the learned potential PET-OMATPES, at its own relaxed structure and not DFT's gives GdO4H5 (No. 31) a volume, as a learned potential alone relaxes it of 8.03 Å³ per atom, a formation energy, as a learned potential alone relaxes it of -1.737 eV per atom and an energy above rivals, as a learned potential alone relaxes it of 13 meV per atom.
HSE06 predicts that MgCs2Si4 (No. 216) has a calculated band gap of 2.25 eV.
r2SCAN+U predicts that V2BaO5F (No. 1) has a volume of 15.4 Å³ per atom.
r2SCAN predicts that CdPbF6 (No. 148) has a formation energy of -2.24 eV per atom.
r2SCAN+U+rVV10 gives W2ZrMnI12 (No. 10) a calculated band gap of 1.17 eV.
r2SCAN predicts that Rb3PdH3 (P4/mbm) has a density of 3.60 g/cm³, an energy above competing phases of 8 meV/atom and a cohesive energy of 2.18 eV/atom.
r2SCAN gives YSc2TiN4 (I4/mmm) a formation energy of -1.97 eV per atom.
PBEsol predicts that IrOsO4 (I41md) has a formation energy of -0.95 eV per atom.
PBE predicts that PuNi3-type Fe3Gd has a formation energy of -0.06 eV per atom. In the lab, it shows a formation enthalpy of -37.2 kJ/mol (at 298 K, by solution calorimetry).
r2SCAN gives Fe3Na2O4N (No. 4) a volume of 13.1 Å³ per atom.
r2SCAN predicts that Ti6CaO13 (No. 2) has a density of 3.90 g/cm³, an energy above competing phases of 101 meV/atom and a cohesive energy of 6.61 eV/atom.
r2SCAN gives Rb2K2O(O2) (Cmmm) a volume of 26.3 Å³ per atom.
r2SCAN+rVV10 gives anti-K2NiF4-type Bi2Ca4O a volume of 26.1 Å³ per atom.
the Bethe-Salpeter equation (on r2SCAN's bands) predicts that TaAgRb2S4 (No. 70) has a binding energy of the lowest singlet exciton by the Bethe-Salpeter equation of 1.092 eV, a separation of the lowest singlet from the first that isn't dark of 0.000 meV and a height of the lowest singlet exciton above the lowest triplet of 240.6 meV.
PBE+U gives MnCu2F6 (No. 14) a formation energy of -2.20 eV per atom.
r2SCAN+D4 predicts that Ge5Sb2Te5 (No. 8) has a density of 6.07 g/cm³.
HSE06 gives SnHgCs2 (No. 67) a calculated band gap of 0.62 eV.
r2SCAN+rVV10 gives CsGaSi2O6 (I41/a) a calculated band gap of 5.24 eV.
r2SCAN+rVV10 predicts that Na4O3H2 (No. 12) has a shear modulus of 15 GPa and a Young's modulus of 40 GPa.
r2SCAN+U predicts that Fe2RbF7 (No. 127) has a density of 3.71 g/cm³ and an energy above competing phases of 3 meV/atom.
r2SCAN+rVV10 gives ordered In0.5Ga0.5S (No. 140) a density of 4.54 g/cm³ and a cohesive energy of 3.42 eV/atom.
r2SCAN gives NiFeCr4S8 (P2/m) a volume of 16.4 Å³ per atom.
the Bethe-Salpeter equation (on r2SCAN's bands) predicts that W2LuLiO8 (No. 13) has a binding energy of the lowest singlet exciton by the Bethe-Salpeter equation of 1.221 eV, a height of the first bright exciton above the lowest singlet of 0.000 meV, a separation of the lowest singlet from the first that isn't dark of 0.000 meV, a total oscillator strength of the first bright exciton of 0.12 per nm³, a best-polarised oscillator strength of the first bright exciton of 0.4 per nm³ and a height of the lowest singlet exciton above the lowest triplet of 344.7 meV.
r2SCAN gives La3CaC6 (No. 161) a formation energy of -0.24 eV per atom.
PBE gives Mo3K2As3 (No. 187) a net magnetic moment of 0.00 μB per atom.
r2SCAN+U gives Ni3AsO6 (No. 10) a volume of 10.6 Å³ per atom.
r2SCAN predicts that CeYNi4 (F-43m) (no spin) has a density of 8.50 g/cm³, a cohesive energy of 4.77 eV/atom and a states at Fermi level of 1.03 per eV per atom.
r2SCAN predicts that VTa2GeC (No. 63) has a formation energy of -0.56 eV per atom.
r2SCAN predicts that Co4MgTh (No. 216) has a calculated band gap of 0.00 eV.
PBE predicts that Cu3Sm3Sb4 (No. 220) has a density of 8.21 g/cm³ and an energy above competing phases of -26 meV/atom.
r2SCAN predicts that LiLa2MoO6 (P21/c) has a density of 6.32 g/cm³, an energy above competing phases of 19 meV/atom and a cohesive energy of 6.22 eV/atom.
r2SCAN+U predicts that NbFeO4 (No. 12) has a volume of 12.8 Å³ per atom. Experimentally, NbFeO4 (C2/m) has a volume of 12.11 Å³/atom (diffraction).